DFT results

[GFN1-xTB (tight binding)] B31 nickel monosilicide (remark: doubtful: it relaxed to a cell whose proportions differ from the given one's by over 8%): average volume per atom = 13.9 Å³ per atom [measured: volume = 12.10 Å³/atom (diffraction)]
[PET-OMat-S (machine-learned potential)] Sn3P4 (P6_3/m): average volume per atom = 30.0 Å³ per atom
[PBEsol] monoclinic Nb6C5 (C2/m), (010) biaxial strain, ε = +3%: average volume per atom = 12.4 Å³ per atom [measured: unstrained Nb6C5 (C2/m): volume = 12.00 Å³/atom (diffraction)]
[PBE] silver metasilicate (Cmcm): average volume per atom = 15.4 Å³ per atom [measured: Ag2SiO3 (P212121): volume = 13.35 Å³/atom (diffraction)]